We ran MACE-MPA-0+D3(BJ) (machine-learned potential) on GaAlNP [P3m1] (-1% uniaxial strain along [11-20]) and found that its cell volume per atom is 15.2 Å³/atom.

Experiment gives TiO2 (P42/mnm) a volume of 10.41 Å³/atom (diffraction). When fluorite titanium dioxide [Fm-3m, no. 225] is calculated with PBE, the cell volume per atom is 9.4 Å³/atom.

Experimentally, unstrained Sr2ZnMoO6 (I4/m) has a volume of 12.46 Å³/atom (diffraction). When cubic double perovskite Sr$_2$ZnMoO$_6$ (-3% biaxial strain in the (110) plane) is calculated with PBE, the cell volume per atom is 12.4 Å³/atom.

We ran MACE-MPA-0 (machine-learned potential) on MnFeCo3Ni3 [P-4m2] and found that its cell volume per atom is 11.4 Å³/atom.

When Hf$_3$Ti$_3$C$_4$ [P3m1, no. 156] is calculated with r²SCAN, the cell volume per atom is 13.9 Å³/atom.

We ran PBEsol on ScGa$_4$BN$_6$ [P3m1, no. 156] and found that its cell volume per atom is 11.0 Å³/atom.

We ran PBEsol on PdNiSi [P-62m, no. 189] (+4.5% uniaxial strain along [0001]) and found that its cell volume per atom is 12.4 Å³/atom.

When Pb$_2$Zn$_2$SeTe$_3$ [Pmmm, no. 47] is calculated with PBEsol, the cell volume per atom is 27.3 Å³/atom.

When Na$_3$LiS$_4$ [P-3m1, no. 164] is calculated with SevenNet-l3i5+D3(BJ) (machine-learned potential), the cell volume per atom is 19.4 Å³/atom.

We ran rev-vdW-DF2 on Pb$_5$Se$_3$Te$_2$ [C2/m, no. 12] (-2.4% biaxial strain in the (0001) plane) and found that its cell volume per atom is 31.9 Å³/atom.

We ran PBE on GeNbCSn [Pmm2, no. 25] and found that its cell volume per atom is 20.0 Å³/atom.

Measurements on unstrained Ge (Fd-3m) find a volume of 22.64 Å³/atom (298 K, diffraction). We ran GFN1-xTB (tight binding) on 2H-germanium (-2.4% biaxial strain in the (0001) plane) and found that its cell volume per atom is 23.5 Å³/atom.

We ran SevenNet-0 (machine-learned potential) on Pt$_3$Bi$_2$Se$_2$ [I2$_1$3, no. 199] and found that its cell volume per atom is 23.1 Å³/atom.

We ran LDA on Pb$_2$ZrGeN$_4$ [Cm, no. 8] (-1% biaxial strain in the (100) plane) and found that its cell volume per atom is 15.5 Å³/atom.

When Ta$_4$NiAl$_{11}$ [C222, no. 21] (+2% biaxial strain in the (001) plane) is calculated with EAM (force field) (remark: doubtful: it relaxed to a cell whose proportions differ from the given one's by over 8%), the cell volume per atom is 17.9 Å³/atom.

When In$_3$Ga$_4$As$_3$Sb$_4$ [R3m, no. 160] (+3% uniaxial strain along [0001]) is calculated with PBE, the cell volume per atom is 30.4 Å³/atom.

When MgCdZnS$_3$ [P3m1, no. 156] (+2.4% biaxial strain in the (0001) plane) is calculated with PBE, the cell volume per atom is 23.8 Å³/atom.

We ran MACE-MPA-0 (machine-learned potential) on FeCo$_5$ [Cm, no. 8] and found that its cell volume per atom is 11.1 Å³/atom.

We ran PBE on TaNbN2 [P3m1] and found that its cell volume per atom is 13.2 Å³/atom.

We ran PBEsol on PbSn$_4$S$_5$ [I4/mmm, no. 139] and found that its cell volume per atom is 24.1 Å³/atom.

When CuHg$_3$ [Fm-3m, no. 225] is calculated with LDA, the cell volume per atom is 18.4 Å³/atom.

We ran PET-OMAD-S (machine-learned potential) on Hf$_5$Al$_2$C$_3$ [R-3m, no. 166] (at 8 GPa) and found that its cell volume per atom is 14.7 Å³/atom.

In experiments on unstrained LaCo5 (P6/mmm), the volume is 14.96 Å³/atom (diffraction). We ran PET-OMat-S (machine-learned potential) on CaCu5-type LaCo$_5$ [P6/mmm, no. 191] (-1% uniaxial strain along [1-100]) and found that its cell volume per atom is 14.4 Å³/atom.

When MgZnO2 [P3m1] is calculated with PBE, the cell volume per atom is 12.3 Å³/atom.

When Chevrel-phase LiMo$_6$Se$_8$ [R-3, no. 148] is calculated with PET-MAD-S 1.6 (machine-learned potential), the cell volume per atom is 20.9 Å³/atom.

We ran PET-OMat-S (machine-learned potential) on BiAlO3 [R-3] (at 4.5 GPa) and found that its cell volume per atom is 13.2 Å³/atom.

Measurements on unstrained Na2HgO2 (I4/mmm) find a volume of 15.58 Å³/atom (diffraction). We ran PBE on Na$_2$HgO$_2$ [I4/mmm, no. 139] (+0.8% biaxial strain in the (001) plane) and found that its cell volume per atom is 16.5 Å³/atom.

We ran GFN1-xTB (tight binding) on InGaN$_2$ [R-3m, no. 166] (at 16 GPa) and found that its cell volume per atom is 11.3 Å³/atom.

When PZT 50/50 [I4mm, no. 107] (-2.4% biaxial strain in the (001) plane) is calculated with PET-MAD-S 1.6 (machine-learned potential), the cell volume per atom is 13.7 Å³/atom.

When PbSn$_2$O$_3$ [P4/nmm, no. 129] is calculated with LDA, the cell volume per atom is 17.8 Å³/atom.

We ran PBEsol on NaAgH$_2$O$_2$ [Pm, no. 6] and found that its cell volume per atom is 10.5 Å³/atom.

We ran PET-OMAD-S (machine-learned potential) on VMoN$_2$ [P-6m2, no. 187] (-0.5% biaxial strain in the (0001) plane) and found that its cell volume per atom is 9.0 Å³/atom.